Simulation summary

w-indium nitride by hybrid DFT (HSE06) => theoretical band gap 0.6 eV [experiment: band gap 0.7 eV (300 K, direct)]
tetragonal Mo₂BaAs₂ (space group I4/mmm) by DFT (LDA) => theoretical band gap 0.0 eV
MnP-type nickel monosilicide (space group Pnma) by CHGNet 0.3.0 (machine-learned potential) (remark: doubtful: it relaxed to a cell whose proportions differ from the given one's by over 8%) => volume 12 Å³/atom [experiment: volume 12.15 Å³/atom (diffraction)]
Ge9Si (space group I-4m2), +2.4% biaxial strain in the (001) plane by DFT (r2SCAN) => lattice constant a 4.095 Å, lattice constant c 27.66 Å, density 4.882 g/cm³, mean distance to the nearest neighbour 2.467 Å, shortest distance from Si to its first shell of neighbours 2.443 Å, longest distance from Si to its first shell of neighbours 2.443 Å
Si3Ge2Sn (space group P3m1), -1% uniaxial strain along [1-100] by DFT (PBE) => theoretical band gap 0.0 eV
tetragonal Sr₂GaTaO₆ (strontium gallium tantalate) (space group I4/m), +1% biaxial strain in the (001) plane, other dimensions held by DFT (PBE) => energy relative to the unstrained cell 2.372 meV/atom, mean in-plane stress, positive in tension 3.278 GPa
RbCoGaF6 (space group Imma) by PBE+U => theoretical gap between filled and empty bands at the mesh's k-points, which can be wider than the band gap (0 if under 0.1 eV) 3.19 eV
rhombohedral AlInZn₃O₆ (space group R3m), -1.2% uniaxial strain along [1-100] by DFT (r2SCAN) => volume 11 Å³/atom